Calculated properties

DFT (r2SCAN) predicts that cubic GaLaO3 has an average volume per atom of 11.7 Å3/atom. When GaLaO3 (Pnma) is measured, the volume is 11.78 Å³/atom (diffraction).
r2SCAN+rVV10 predicts that monoclinic NaSbS2 (C2/c) has a heavier-carrier mean m* of 0.38 m_0.
DFT (r2SCAN) predicts that TiPbBa2O6 (P63/mmc) has a theoretical energy band gap of 1.33 eV.
HSEsol predicts that ScHgCsSeS2 (Cmcm) has a magnetic moment of 0.00 μB per atom.
DFT (r2SCAN) predicts that ZnLu3As3Te (I-43m) has a bulk modulus B_0 of 56 GPa.
DFT (r2SCAN) gives L10 PtNi(0 0 1) surface (P4/mmm) a specific surface energy of 2.37 J m⁻².
hybrid DFT (HSE06) predicts that hexagonal InN has an average volume per atom of 15.4 Å3/atom. Experimentally, it has a volume of 15.39 Å³/atom (diffraction).
perturbation theory (r2SCAN) predicts that ordered KAs0.5P0.5 (P212121) (temperature: 600, bands: hse06, carriers: electrons, doping: 19) has an electronic relative permittivity ε_el provided to AMSET of 6.1.
r2SCAN+rVV10 gives alpha-SnSe a lattice thermal conductivity along the most conductive direction at room temperature (dispersion-corrected r2SCAN) of 2.9 W m⁻¹ K⁻¹.
DFT (r2SCAN) predicts that AlTbB4 (P6/mmm) has a crystallographic density D_x of 6.25 g/cm^3, a formation energy ΔE_cp relative to the most competing phases of 240 meV/atom and a density of states at the Fermi energy of 0.24 per eV per atom.
r2SCAN+rVV10 gives TaCs3Te4 (Pnma) (temperature: 300) a largest eigenvalue of κ_lat (r2SCAN, phonon BTE, T = 300 K) of 0.18 W m⁻¹ K⁻¹, a r2SCAN-BTE orientationally averaged lattice thermal conductivity at room temperature in the isotopically pure limit of 0.17 W m⁻¹ K⁻¹, a four-phonon contribution to the total scattering rate of heat-carrying phonons at room temperature (BTE, r2SCAN) of 25.4 %, a phonon mean free path at 50% cumulative lattice thermal conductivity at room temperature (BTE, r2SCAN) of 2.2 nm, a κ_lat along the a axis at room temperature from the phonon Boltzmann equation in r2SCAN of 0.16 W m⁻¹ K⁻¹ and a lattice thermal conductivity along the b axis at room temperature (BTE, r2SCAN) of 0.18 W m⁻¹ K⁻¹.
r2SCAN+rVV10 predicts that Li2RbI3 (Imm2) has a crystallographic density D_x of 3.77 g/cm^3, a formation energy ΔE_cp relative to the most competing phases of 15 meV/atom and a cohesive energy of 2.88 eV/atom.
r2SCAN+rVV10 predicts that SrNaGe2O6 (Fm-3m) has an average volume per atom of 10.6 Å3/atom.
a fit to the RPA's screening (on r2SCAN's bands) predicts that Sc2Ba3O6 (I4/mmm) has a reciprocal screening length of 1.37 Å⁻¹.
an optimally tuned hybrid (PBE-based, with a spin-orbit correction) predicts that double perovskite CdSr2TeO6 has a theoretical E_g^dir − E_g (optimally tuned hybrid) of 0.04 eV.
DFT-PBEsol gives CoZnS2(1 0 1) surface (P-4m2) (remark: may be polar) a specific surface energy of 0.84 J m⁻².